First-principles data

GaNbO4 (gallium niobate) [I41md, no. 109] was studied in HSE06, where its calculated energy band gap equals 3.52 eV.
Ti3SnO8 [C2/m, no. 12] was studied in B3LYP (remark: without LO-TO splitting), where its highest-frequency Γ mode without LO–TO splitting equals 945 cm⁻¹.
Within r²SCAN, from the optical spectrum, Cs3AuBr [Ama2, no. 40] is found to have a free-carrier plasma frequency ωp of 1.32 eV.
InSbSi2Te6 [R3, no. 146] (temperature: 600, bands: hse06, doping: 19) was studied in r²SCAN's bands fitted to HSE06's (with spin-orbit coupling), where its HSE06+SOC band gap of the bands used (negative for band overlap) equals 0.90 eV.
Within r²SCAN, Y14Cu2P6S7 [R-3m, no. 166] is found to have a V/N of 21.7 Å^3/atom.
SmVO4 (samarium vanadate) [P21/c, no. 14] was studied in r²SCAN+U, where its crystallographic density Dx equals 5.67 g/cm³ and its formation energy ΔEcp relative to the most competing phases equals 50 meV/atom.
NaAl(CN2)2 [Pbcn] was studied in B3LYP, where its net magnetization equals 0.00 μB/atom.
Within r²SCAN, Si2C5 [Pna21, no. 33] (remark: without LO-TO splitting) is found to have a highest-frequency Γ mode without LO–TO splitting of 1749 cm⁻¹.
Within r²SCAN, ScSbO4 [P2/c, no. 13] is found to have a lattice thermal conductivity along the a axis at room temperature from the Boltzmann transport equation with r2SCAN of 15.00 W/(m·K), a κph(300 K) parallel to b from the Peierls–Boltzmann equation at the r²SCAN level of 14.56 W/(m·K), a lattice thermal conductivity along the c axis at room temperature (BTE, r2SCAN) of 18.04 W/(m·K), a Λ at κ_cum/κL = 0.5 (r2SCAN phonon BTE, 300 K) of 58.8 nm, a directionally averaged lattice thermal conductivity κl at room temperature for a monoisotopic composition (Peierls–Boltzmann equation, r2SCAN) of 15.93 W/(m·K) and a r2SCAN BTE 4ph share of heat-carrying phonon scattering at room temperature of 2.3 %.
baddeleyite-type niobium oxynitride [P21/c, no. 14] was studied in r²SCAN, where its calculated energy band gap equals 1.98 eV. In experiments on NbON (P21/c), the band gap is 2.1 eV (film).
Sc2GeSiO2 [P-4m2] was studied in r²SCAN, where its crystallographic density Dx equals 4.03 g/cm³, its formation energy ΔEcp relative to the most competing phases equals 119 meV/atom, its cohesive energy of the solid equals 5.94 eV atom⁻¹ and its density of states at the Fermi energy equals 0.17 per eV per atom.
Pt3In2Sb [P212121, no. 19] was studied in r²SCAN+rVV10, where its net magnetization equals 0.00 μB/atom.